First-principles data

Task: estimate the r2SCAN+D4 result for Yb2Ti2O7 (Fd-3m).
Answer: spin moment at the Yb site 0.90 μB
Experimentally, Yb2Ti2O7 (Fd-3m) has an ordered moment of 0.95 μB (for Yb, at 0.06 K, by neutron diffraction, on a powder).

Task: estimate the optB88-vdW result for rhombohedral NaYbS2 (R-3m, rhombohedral).
Answer: spin moment at the Yb site 0.49 μB

Task: estimate the AM05 result for alpha-KYbW2O8.
Answer: spin moment at the Yb site 0.81 μB

Task: estimate the revPBE result for YbFe2O4 (R-3m).
Answer: spin moment at the Yb site 0.47 μB, spin moment at the Fe site 3.38 μB and spin moment at the O site 0.17 μB

Q: What does vdW-DF2 give for tetragonal YbPO4 (I4_1/amd, tetragonal)?
A: The spin moment at the Yb site is 0.81 μB.

Task: estimate the HSEsol result for YbVO4 (I41/amd).
Answer: spin moment at the Yb site 0.99 μB

Task: estimate the BLYP result for YbP (Fm-3m).
Answer: spin moment at the Yb site 0.00 μB
Measurements on it find an ordered moment of 0.79 μB (for Yb).

Task: estimate the RPBE result for cubic double perovskite Ba2YbTaO6.
Answer: spin moment at the Yb site 0.83 μB

Q: What does BLYP give for monoclinic Sr2YbNbO6 (P2_1/c, monoclinic)?
A: The spin moment at the Yb site is 0.83 μB.

Task: estimate the PBE+D3 result for monoclinic KYbSiS4 (P2_1, monoclinic).
Answer: spin moment at the Yb site 0.57 μB

Q: What does DFT (r2SCAN) give for NaYbP2S6 (P-1)?
A: The spin moment at the Yb site is 0.68 μB.

Task: estimate the r2SCAN+D4 result for cubic Yb2CdS4 (Fd-3m, cubic).
Answer: spin moment at the Yb site 0.75 μB

Q: What does HSEsol give for monoclinic LiYbW2O8 (P2/c, monoclinic)?
A: The spin moment at the Yb site is 0.98 μB.

Task: estimate the RPBE result for Yb-211 (BaYb2CuO5).
Answer: spin moment at the Yb site 0.70 μB and spin moment at the Cu site 0.28 μB

Task: estimate the vdW-DF2 result for hexagonal YbAgGe (P-62m, hexagonal).
Answer: spin moment at the Yb site 0.00 μB
When YbAgGe (P-62m) is measured, the ordered moment is 1.62 μB (for Yb, neutron diffraction).

Q: What does revTPSS give for rocksalt YbAs?
A: The spin moment at the Yb site is 0.00 μB.
In the lab, it shows an ordered moment of 0.82 μB (for Yb).

Q: What does r2SCAN+D3 give for orthoferrite YbFeO3?
A: The spin moment at the Yb site is 0.90 μB and the spin moment at the Fe site is 3.75 μB.